DFT results

monoclinic Hf2TiTaO8 (C2/m) | DFT-PBEsol | density of states within about 0.4 eV of the Fermi level: 0.319 states/eV per atom | spin polarisation near the Fermi level: 60.82 % | largest spin moment on one atom: 0.691 μB
monoclinic C13H10N4O5 (C2), +1.5% (010) biaxial strain | r2SCAN+D3(BJ)-ATM (remark: doubtful) | hole mass (harmonic mean over directions): 4.617 m_e
monoclinic C5H5Cl3Ti (P21/m), external pressure of 1 GPa | HSE06+D3(BJ) | volume: 13.0 Å³ per atom [lab value: C5H5Cl3Ti (P21/m) at ambient pressure: volume 14.71 Å³/atom (296 K, diffraction)]
tetragonal FeIr8 (I4/mmm) | DFT (LDA) | density of states within about 0.2 eV of the Fermi level: 0.967 states/eV per atom | spin polarisation near the Fermi level: 8.14 % | largest spin moment on one atom: 2.147 μB
monoclinic Cs2Mg2KTlTe4 (Cm), shear strain of +1.5% between the [100] and [010] directions | DFT (r2SCAN) | energy relative to the unstrained cell: 0.359 meV/atom | shear stress: 0.181 GPa
Sc5PdGa4 (P4/mmm) | PET-OMat-S (machine-learned potential) (remark: without LO-TO splitting) | highest zone-center phonon frequency: 243 cm⁻¹
cubic MgTaCo2 (Fm-3m), fixed MgTaIr2 cell | SCAN | density of states within about 0.2 eV of the Fermi level: 1.010 states/eV per atom | mean Fermi velocity: 2.858 10⁵ m/s | spin polarisation near the Fermi level: -28.21 % | largest spin moment on one atom: 1.377 μB
orthorhombic Ni3Au3Ga2 (Pmmm) | MACE-MPA-0 (machine-learned potential) | bulk modulus: 143 GPa
monoclinic Cu2CdSnS3Se (Cc) | DFT (r2SCAN) | volume: 22.2 Å³ per atom
orthorhombic TaVW6 (Cmmm) | r2SCAN+rVV10 (remark: doubtful) | density of states within about 0.2 eV of the Fermi level: 0.303 states/eV per atom
CuHg2GaTe4 (I-4) | r2SCANh | theoretical band gap: 0.58 eV
trigonal Rb3ErV2O8 (P-3m1), -1.2% (11-20) biaxial strain | DFT (r2SCAN) (remark: not the ground state) | largest spin moment on one atom: 2.927 μB
monoclinic Sr5B3O9F (Cm) | DFT-PBEsol | volume: 14.6 Å³ per atom [lab value: Sr5B3O9F (Pnma): volume 13.86 Å³/atom (diffraction)]
Ge2SeTe (Cm), +3% biaxial strain in the (001) plane, other dimensions held | r2SCAN0 | theoretical smallest direct gap: 1.810 eV
Mg2Sn5S5Se2 (R3m) | PET-OMAD-S (machine-learned potential) | shear modulus (Hill average): 28.29 GPa | Young's modulus (Hill average): 73.27 GPa | elastic constant C11: 89.08 GPa | elastic constant C12: 34.21 GPa | elastic constant C13: 50.08 GPa | elastic constant C33: 92.78 GPa
hexagonal Zr3O (P6322), external pressure of 10 GPa | DFT (r2SCAN) | density of states within about 0.2 eV of the Fermi level: 0.571 states/eV per atom